crystal & space group & system & theory & remark & volume [Å³/atom] & measured \\
\hline
S (sulphur) & C2/m & - & PET-OMat-S (machine-learned potential) & - & 18 & S (Fddd): volume 25.78 Å³/atom (diffraction) \\
Sn$_{4}$GeSi$_{3}$ & Pm & - & PBE & - & 28 & - \\
intermetallic Ru$_{3}$Ni & Pmmm & - & MACE-MPA-0 (machine-learned potential) & - & 13 & - \\
Ge$_{2}$Sb$_{2}$Te$_{5}$ (GST-225) & Cm & - & r2SCAN & - & 32 & - \\
wurtzite zinc(II) selenide & - & - & MACE-MPA-0 (machine-learned potential) & - & 24 & volume 22.39 Å³/atom (diffraction) \\
Fe (iron) & Fm$\bar{3}$m & - & PET-OMat-S (machine-learned potential) & - & 10 & volume 11.58 Å³/atom (diffraction) \\
beta-sodium disulfide & P6$_{3}$/mmc & +3% equibiaxial strain in (0001) & PBE+D3(BJ) & - & 22 & unstrained NaS (R-3m): volume 26.23 Å³/atom (diffraction) \\
intermetallic Pd$_{3}$La$_{3}$TlGa$_{2}$ & P$\bar{6}$ & - & PBE & - & 23 & - \\
titanium tungsten carbide TiWC & P3m1 & +1% equibiaxial strain in (10$\bar{1}$0) & SevenNet-0 (machine-learned potential) & - & 13 & - \\
iridium platinum nickel silicide Ir$_{2}$PtNiSi$_{4}$ & Pm & under uniaxial strain of -1.2% in the [100] direction & PBE & - & 14 & - \\
rocksalt thallous bromide & Fm$\bar{3}$m & - & PET-OMat-S (machine-learned potential) & - & 39 & TlBr (Pm-3m): volume 31.52 Å³/atom (diffraction) \\
ZnGeO$_{2}$ & C2/m & - & rev-vdW-DF2 & - & 12 & - \\
fcc zirconium & - & - & r2SCAN & - & 23 & Zr (Im-3m): volume 23.72 Å³/atom (diffraction) \\
CrWN2 & P-3m1 & +2% uniaxial strain along [0001] & PBEsol & doubtful & 9 & - \\
tantalum niobium molybdenum phosphide TaNbMoP$_{3}$ & P3m1 & - & PET-MAD-S 1.6 (machine-learned potential) & - & 15 & - \\
zinc manganese sulfide ZnMnS$_{2}$ & P3m1 & - & MACE-MPA-0 (machine-learned potential) & - & 21 & - \\
silver copper chromium oxide AgCuCr$_{2}$O$_{4}$ & C2/m & - & LDA & - & 11 & - \\
BaSrTi$_{2}$O$_{6}$ (BST50) & R3m & -0.8% equibiaxial strain in (0001) & rigid-ion Morse (force field) & doubtful & 12 & - \\
intermetallic Mg$_{2}$Ag$_{3}$In$_{3}$ & P$\bar{6}$m2 & -2.4% equibiaxial strain in (0001) & PBE & - & 20 & - \\
luzonite-type In3GaAs4 & P-43m & - & WC & - & 27 & - \\
orthorhombic tridymite (SiO2) & C2221 & -3% uniaxial strain along [010] & PET-OMAD-S (machine-learned potential) & - & 15 & unstrained SiO2 (C2221): volume 15.08 Å³/atom (diffraction) \\
hcp metallic rhodium & - & at 4.5 gigapascals & GFN1-xTB (tight binding) & - & 14 & Rh (Fm-3m) at ambient pressure: volume 13.75 Å³/atom (diffraction) \\
barium lead zirconium oxide BaPbZr$_{2}$O$_{6}$ & P4/mmm & - & revPBE & - & 15 & - \\
ZrSi$_{4}$C$_{5}$ & P3m1 & - & PBEsol & - & 11 & - \\